Simulation summary

formula	symmetry	case	functional	atomic volume [A^3/atom]	observed
Al$_4$ZnMgO$_8$	F$\bar{4}$3m, cubic	-	rigid-ion Morse (force field)	9	-
GeSiO$_4$	Cmmm, orthorhombic	-	DFT-r2SCAN	9	-
Hf4VN5	R-3m	-	DFT-PBEsol	11	-
Ti$_2$SrBaO$_6$	P4/mmm, tetragonal	uniaxial [100] strain of -2.4%	DFT-r2SCAN	12	-
Fe2HfSi2	Pbcm	-	DFT-PBE	13	-
SnO2	P42/nmc	-	MACE-MPA-0 (machine-learned potential)	12	SnO2 (P42/mnm): volume = 11.92 Å³/atom (diffraction)
Mn3Fe5	Cmm2	-	DFT-PBEsol	11	-
rock-salt SrTe	-	-	PBE+D3(BJ)	36	-
Li2IrO3	C2/m	-	vdW-DF-cx	13	-
SnBaO$_3$	Imma, orthorhombic	-	MACE-MPA-0 (machine-learned potential)	15	SnBaO3 (Pm-3m): volume = 13.87 Å³/atom (diffraction)
GeSi5N8	Pm	-4.5% biaxial strain in the (001) plane	DFT-PBE	10	-
YAuAs2	P4/nmm	-	revTPSS	20	-
Sn$_2$Pb$_4$S$_4$TeSe	Amm2, orthorhombic	-	PET-OMAD-S (machine-learned potential)	28	-
hexagonal close-packed Ru	-	-1% equibiaxial strain in (0001)	optB88-vdW	14	unstrained Ru (P63/mmc): volume = 13.55 Å³/atom (diffraction)
Co$_2$Pt$_2$SiGe$_3$	Pm, monoclinic	-	revTPSS	14	-
Co$_2$PdFe	I4/mmm, tetragonal	-	EAM (force field)	12	-
SiGe	I$\bar{4}$m2, tetragonal	-	DFT-PBE	17	-
TiTaSi$_4$	Amm2, orthorhombic	-	DFT-PBEsol	14	-
MgZn2-type Zn$_2$Ti	-	-3% equibiaxial strain in (0001)	DFT-PBEsol	14	unstrained Zn2Ti (P63/mmc): volume = 15.19 Å³/atom (diffraction)
ZnCdTe$_2$	R3m, rhombohedral	-1% equibiaxial strain in (0001)	PET-OMat-S (machine-learned potential)	32	-
rock-salt NaBr	-	-	PBE+D3	27	volume = 26.65 Å³/atom (305 K, diffraction)
TaTiZr$_2$Si$_8$	P2, monoclinic	-	MACE-MPA-0 (machine-learned potential)	15	-
Ba$_4$P$_2$FCl	C2/m, monoclinic	+0.5% equibiaxial strain in (010)	DFT-PBEsol	32	-
Zn$_3$MgO$_4$	Pmm2, orthorhombic	-0.75% equibiaxial strain in (001)	DFT-PBE	12	-